Computed values

Crystal	Space group	System	Theory	Remark	Vacuum work function [eV]	measured
(110)-oriented rock-salt ZrN surface	Fm-3m	11.4 Å film	GGA-PBE	-	2.85	ZrN (Fm-3m): work function = 3.9 eV
CoNiAlAs	Pmc21	(010) surface, 11.4 Å film	DFT-LDA	-	4.75	-
VCl$_{3}$	R-3	sheet, 2 layers	PBE+D3(BJ)	-	5.84	-
(100)-oriented Mn$_{2}$AlB$_{2}$ MAB phase surface	-	4.3 Å film	GGA-PBEsol	-	4.64	-
(010)-oriented NiSi surface	Pmmn	6.6 Å film	DFT-LDA	-	4.81	NiSi (Pnma): work function = 4.84 eV
MgI$_{2}$	-	tellurium substituting for iodine in a sheet, 1 in 24	GGA-PBE	-	5.87	-
(100)-oriented Mg$_{2}$Cu$_{2}$SnSb surface	Pmn2$_{1}$	6.5 Å film	r²SCAN	-	4.20	-
(10-10)-oriented NiAs-type PtSn surface	P6$_{3}$/mmc	3.6 Å film	optB88-vdW	-	4.51	-
ZrTa2C3	Immm	(001) surface, 9.6 Å film	GGA-PBE	-	4.31	-
(110)-oriented TiRu$_{2}$Cu surface	P4/mmm	8.7 Å film	GGA-PBE	-	4.14	-
(10-10)-oriented C14 HfAl$_{2}$ surface	-	9.0 Å film	GGA-PBE	-	3.60	-
(11-20)-oriented layered LiTiO$_{2}$ surface	-	8.6 Å film	r²SCAN	-	2.81	-
(11-20)-oriented FePd surface	R-3m	8.1 Å film	GGA-PBE	-	4.44	-
hexagonal LiCoO2	P63mc	(11-20) surface, film 5.7 angstroms in thickness	GGA-PBE	-	4.67	LiCoO2 (R-3m): work function = 4.36 eV (p-type)
(110)-oriented B2 NiMn surface	-	6.1 Å film	GGA-PBEsol	-	4.68	-
(001)-oriented ThB$_{12}$ surface	Fm-3m	7.6 Å film	r2SCAN+SOC	-	4.98	-
(0001)-oriented Te-I surface	-	9.9 Å film	GGA-PBEsol	-	4.60	Te (A8, P3121): work function = 4.76 eV (photoelectric)
La3SiI5	P-1	(100) surface, 7.8 Å film	PBEsol+D3	-	3.34	-
hexagonal WSi2	P6222	(11-20) surface, 9.9 Å film	optB88-vdW	-	4.79	WSi2 (I4/mmm): work function = 4.62 eV
(111)-oriented L12 Fe$_{3}$Pt surface	-	6.4 Å film	GGA-PBEsol	-	5.02	-
(010)-oriented WRuO$_{4}$ surface	Cmmm	13.7 Å film	r²SCAN	-	5.34	-
Co2GeSi	P21	(100) surface, 9.1 Å film	GGA-PBE	-	4.50	-
(11-20)-oriented CuCrS$_{2}$ surface	R3m	3.5 Å film	DFT-LDA	-	4.97	-
ordered Zr$_{0.5}$Ti$_{0.5}$Te$_{2}$	P2/m	sheet, 2 layers	PBE+D3(BJ)	-	4.89	-
WTiO4	I-4m2	(100) surface, 3.9 Å film	GGA-PBE	-	4.03	-
GeO2	-	(001) film, about 9 Å thick, with Se for the outermost O	rev-vdW-DF2	-	5.16	-
(010)-oriented PtNiCu$_{2}$ surface	C2/m	3.9 Å film	optB88-vdW	-	4.73	-
(11-20)-oriented InAlNSb surface	P3m1	5.8 Å film	GGA-PBEsol	-	4.77	-
HfPtGe2	Pmn21	(100) surface, 7.7 Å film	GGA-PBE	-	4.36	-
NbW$_{2}$S$_{6}$	Cm	sheet, 2 layers	r²SCAN	-	5.97	-
(110)-oriented fcc Cu surface	-	7.5 Å film	GGA-PBEsol	-	4.60	work function = 4.48 eV (single crystal, (110) face, photoelectric yield)
(110)-oriented B2 MnPd surface	-	17.4 Å film	r²SCAN	not the ground state	4.47	-